First-principles data

KSn2AsBr2 (P-6m2) | PBEsol | unit cell dimension a: 4.167 Å | lattice parameter c: 11.96 Å
alpha-GeSe, ultrathin sheet, 1-layer | LDA | theoretical Eg (direct): 1.103 eV; vs experiment: GeSe (Pnma): smallest direct gap = 1.52 eV (nanostructure, 4 layers, diffuse reflectance)
InScAlN3 (P3m1), Al-site Ga, 1 out of 4 | LDA | theoretical widest band gap in the vicinity of the Fermi level: 1.452 eV | theoretical HOMO-LUMO energy gap ΔEHL: 1.452 eV
NbMoPt4Si6 (Pm) | PBEsol | unit cell dimension a: 5.474 Å | lattice parameter b: 3.527 Å | lattice parameter c: 9.194 Å
ordered Ga0.2Al0.8Sb (R3m) | PET-MAD-S 1.6+D3(BJ) (machine-learned potential) | ΔEf: -0.22 eV atom⁻¹
ilmenite-type MgGeO3 (R-3) | r²SCAN | atomic volume: 9.7 A^3/atom; vs experiment: volume = 9.67 Å³/atom (diffraction)
SiO2, film, in (110) orientation,, t ≈ 12 Å, outermost O atoms replaced with S | PBE0@PBE | CBM depth below vacuum: 3.12 eV
Nb2RuPt (P4/mmm), neutral Ru-on-Nb antisite, 32-atom cell | r²SCAN | DOS within ~0.4 eV of EF: 0.716 states/eV per atom
wurtzite CdSe | PET-MAD-S 1.6 (machine-learned potential) | atomic volume: 28.8 A^3/atom; vs experiment: volume = 28.05 Å³/atom (diffraction)
GaS (R-3m), ultrathin sheet, 1-layer | PBE+D3 (remark: doubtful: it includes the strain energy of another functional's geometry) | ΔEf: -0.68 eV atom⁻¹
LiAl (R-3m), neutral Li vacancy, under +2% of biaxial strain in the (111) plane, 32-atom cell | PBE | DOS within ~0.4 eV of EF: 0.147 states/eV per atom
Hf2TiSnS8 (Pm), ultrathin sheet, 1-layer | LDA | valence band maximum below the vacuum level: 6.51 eV
CuSe2 (010) surface (Pnnm), 18.7 Å slab | PBEsol (remark: doubtful: it includes the strain energy of another functional's geometry) | surface energy: 0.32 J/m²
WReO6 (P4/mmm), Ta substituting for W, 1 in 4 | PBE | unit cell dimension a: 3.825 Å | lattice parameter c: 7.661 Å | average bond length at the dopant site (6 nearest neighbors): 1.965 Å | change in average atomic volume: 1.004 %
SnO (Pmn2_1) | SCAN | average electron effective mass: 0.33 m₀
Nb2VSi6 (C222) | r²SCAN | DOS within ~0.2 eV of EF: 0.413 states/eV per atom